Relaxed structures from a DFT study of Pt on Ga's site in GaSb (F-43m)

They can include metastable forms and reference structures, such as a clean host or a free molecule. Learned potentials proposed many of the starting structures, and made any amorphous part.

A periodic cell (Ga26PtSb27, charge +1), relaxed in DD-RSH-CAM:
54
Lattice="9.157 0 -9.157 0 9.157 -9.157 9.157 9.157 0" pbc="T T T"
Sb 13.743 13.749 -16.799
Sb 16.834 16.936 -16.842
Sb 10.756 10.471 -16.703
Ga 9.162 6.191 -15.279
Ga 9.212 12.147 -15.264
Sb 10.702 7.616 -13.691
Sb 7.654 10.694 -13.694
Sb 13.73 10.751 -13.738
Sb 16.8 13.746 -13.741
Sb 10.674 13.754 -13.723
Sb 13.737 16.777 -13.734
Ga 6.113 6.106 -12.198
Ga 9.167 9.145 -12.182
Ga 12.19 12.237 -12.189
Ga 6.13 12.252 -12.184
Sb 16.708 10.441 -10.773
Sb 10.662 4.482 -10.658
Sb 7.651 7.605 -10.666
Sb 13.686 7.61 -10.701
Sb 4.62 10.692 -10.659
Sb 10.672 10.702 -10.672
Sb 13.732 13.743 -10.667
Sb 7.643 13.794 -10.672
Sb 10.625 16.936 -10.639
Pt 9.157 0.163 -9.156
Ga 9.159 6.049 -9.155
Ga 15.281 6.189 -9.16
Ga 12.18 9.143 -9.166
Ga 15.283 12.136 -9.185
Ga 9.153 12.243 -9.159
Ga 3.029 6.193 -9.143
Ga 6.135 9.143 -9.148
Ga 3.042 12.143 -9.11
Sb 7.66 4.482 -7.647
Sb 4.627 7.614 -7.611
Sb 10.666 7.605 -7.645
Sb 7.64 10.701 -7.64
Sb 13.692 10.688 -7.65
Sb 10.667 13.786 -7.644
Ga 6.088 0.101 -6.082
Ga 3.031 3.098 -6.125
Ga 6.132 6.031 -6.131
Ga 12.205 6.106 -6.11
Ga 9.146 9.144 -6.13
Ga 6.122 12.236 -6.123
Ga 3.156 9.106 -6.003
Sb 4.58 4.56 -4.577
Sb 7.61 7.612 -4.623
Sb 10.665 10.69 -4.621
Ga 5.986 9.096 -3.167
Ga 3.074 0.1 -3.069
Ga 3.023 6.031 -3.027
Ga 9.159 6.188 -3.037
Ga 9.121 12.14 -3.038

A periodic cell (Ga26PtSb27, charge -1, net moment 2 μB), relaxed in DD-RSH-CAM:
54
Lattice="9.157 0 -9.157 0 9.157 -9.157 9.157 9.157 0" pbc="T T T"
Ga 12.193 12.16 -18.251
Ga 15.292 15.314 -18.278
Sb 16.852 16.899 -16.86
Sb 10.713 10.569 -16.75
Sb 13.741 13.744 -16.803
Ga 9.22 12.161 -15.273
Ga 15.26 12.223 -15.259
Ga 12.211 15.247 -15.261
Ga 18.278 15.318 -15.292
Sb 10.688 7.617 -13.729
Sb 7.637 10.695 -13.731
Sb 13.734 10.698 -13.736
Sb 10.67 13.745 -13.729
Sb 16.803 13.743 -13.738
Sb 13.736 16.786 -13.735
Ga 12.187 6.073 -12.187
Ga 9.161 9.151 -12.209
Ga 6.118 12.226 -12.193
Ga 12.211 12.223 -12.21
Ga 18.262 12.157 -12.189
Ga 15.263 15.25 -12.207
Ga 9.195 15.312 -12.182
Sb 10.674 4.514 -10.672
Sb 7.64 7.617 -10.675
Sb 13.729 7.615 -10.689
Sb 16.76 10.549 -10.715
Sb 4.58 10.694 -10.674
Sb 10.679 10.694 -10.68
Sb 13.732 13.743 -10.666
Sb 7.633 13.78 -10.681
Sb 10.607 16.898 -10.623
Pt 9.163 0.133 -9.152
Ga 9.159 6.061 -9.154
Ga 6.105 9.15 -9.153
Ga 12.21 9.149 -9.161
Ga 9.155 12.237 -9.157
Ga 15.284 12.156 -9.206
Ga 12.174 15.319 -9.189
Sb 7.643 4.514 -7.637
Sb 4.584 7.618 -7.625
Sb 10.676 7.618 -7.636
Sb 7.633 10.694 -7.633
Sb 13.729 10.693 -7.635
Sb 10.678 13.778 -7.634
Ga 6.118 0.012 -6.115
Ga 6.126 6.074 -6.125
Ga 9.153 9.149 -6.102
Ga 3.091 9.152 -6.065
Ga 12.196 12.229 -6.117
Sb 4.579 4.579 -4.577
Sb 7.624 7.616 -4.583
Sb 10.679 10.693 -4.584
Ga 6.062 9.148 -3.094
Ga 3.041 0.011 -3.039

A periodic cell (Ga26PtSb27, charge -1), relaxed in DD-RSH-CAM:
54
Lattice="9.157 0 -9.157 0 9.157 -9.157 9.157 9.157 0" pbc="T T T"
Ga 12.196 12.208 -18.239
Sb 16.944 16.746 -16.913
Sb 10.637 10.634 -16.81
Sb 13.735 13.764 -16.775
Ga 12.188 9.215 -15.276
Ga 9.227 12.219 -15.263
Ga 15.242 12.213 -15.25
Sb 10.704 7.628 -13.746
Sb 7.664 10.687 -13.747
Sb 13.732 10.669 -13.737
Sb 10.705 13.762 -13.734
Sb 16.759 13.767 -13.74
Sb 13.733 16.867 -13.737
Ga 6.085 6.147 -12.222
Ga 12.206 6.098 -12.192
Ga 9.172 9.142 -12.213
Ga 15.28 9.216 -12.196
Ga 6.091 12.176 -12.216
Ga 12.225 12.213 -12.223
Ga 18.244 12.229 -12.212
Ga 9.158 15.255 -12.205
Sb 10.686 4.541 -10.683
Sb 7.64 7.628 -10.673
Sb 13.761 7.633 -10.696
Sb 16.827 10.644 -10.669
Sb 10.689 10.689 -10.687
Sb 7.611 13.714 -10.702
Sb 13.73 13.768 -10.7
Sb 4.558 10.682 -10.646
Sb 10.532 16.747 -10.551
Pt 9.15 0.054 -9.162
Ga 9.158 6.069 -9.156
Ga 12.216 9.14 -9.17
Ga 9.158 12.218 -9.155
Ga 15.272 12.216 -9.23
Ga 6.127 15.267 -9.15
Ga 12.19 15.266 -9.152
Ga 6.1 9.142 -9.141
Sb 13.76 10.68 -7.668
Sb 7.629 4.541 -7.629
Sb 4.559 7.631 -7.612
Sb 10.673 7.627 -7.639
Sb 7.625 10.69 -7.625
Sb 10.708 13.706 -7.605
Ga 6.207 0.021 -6.196
Ga 0.007 6.097 -6.104
Ga 6.114 6.098 -6.114
Ga 12.227 6.14 -6.091
Ga 9.144 9.142 -6.098
Ga 12.229 12.171 -6.091
Sb 4.579 4.571 -4.576
Sb 7.614 7.629 -4.561
Sb 10.648 10.687 -4.562
Ga 2.953 0.022 -2.956
